When a neutral Ir vacancy in NaCaIrH6 [F-43m] (72-atom cell) is calculated with r2SCAN+D3(BJ)-ATM (remark: doubtful: the moment doesn't fit the electron count, so bands are partly filled on this k-mesh), the net spin magnetization integrated over the cell is 0.852 Bohr magnetons and the maximum local spin moment is 0.031 Bohr magnetons.
We ran HSE06 on the (110) surface of LaCoPdP2 [P4/nmm] (6.2 Å film) and found that its DOS within ~0.2 eV of E$_F$ is 0.396 states/eV per atom.
When the (001) surface of IrCo [Pnma] (10.3 Å film) is calculated with HSE06, the net magnetic moment μ is 1.6 μB/atom.
When ZnTe [P$\bar{3}$m1, no. 164] is calculated with LDA, the computed maximum gap around the Fermi energy is 0.796 eV and the computed highest occupied to lowest unoccupied eigenvalue gap is 0.796 eV. Experimentally, ZnTe (F-43m) has a band gap of 2.28 eV (298 K).
When a sheet of GeS [P3m1] (3 layers) is calculated with EV93 (remark: doubtful), the valence band maximum below the vacuum level is 5.9 eV. In experiments on GeS (orthorhombic (GeS-type, Pnma)), the ionisation energy is 5.7 eV (photoemission).
When PtCu$_5$Zn$_6$ [Immm, no. 71] is calculated with r2SCAN (remark: doubtful: it relaxed to a cell whose proportions differ from the given one's by over 8%), the DOS within ~0.4 eV of E$_F$ is 0.258 states/eV per atom.
When wurtzite BP is calculated with HSE06, the mean atomic volume is 12 Å3/atom. When BP (F-43m) is measured, the volume is 11.77 Å³/atom (diffraction).
When the Co$_4$Pd$_2$Ni (11$\bar{2}$0) surface [R3m, no. 160] (6.4 Å film) is calculated with LDA, the electron work function is 4.6 eV.